Simulation summary

When cobalt tantalate in No. 12 is calculated with PBEsol, the largest spin moment on one atom is 2.449 μB.
We ran HSE06@PBE on an isolated sheet of rhombohedral boron nitride (2 layers) and found that its calculated band gap is 5.72 eV. In the lab, BN (R3m) shows an optical gap of 6.15 eV (film, 1 layer, 4 K, deep-UV reflectance contrast).